First-principles data

At the HSE06 level, Y2FeZnC [P4/mmm] shows a mean atomic volume of 18 A^3/atom.
At the r2SCAN level, Ga3AlP2As2 [Pmm2] (pressurized to 1 GPa) shows a longest Ga–X distance (X = first-shell neighbor) of 2.428 Å and a volumetric strain of -1.200 %.
At the WC level, tungstia [Pbcm] (+0.75% [100] uniaxial strain) shows a mean atomic volume of 14 A^3/atom. In the lab, unstrained WO3 (P21/c) shows a volume of 13.24 Å³/atom (diffraction).
At the r2SCANh level, ordered Mg0.5Cd0.5S [P3m1] shows a theoretical Eg of 3.1 eV.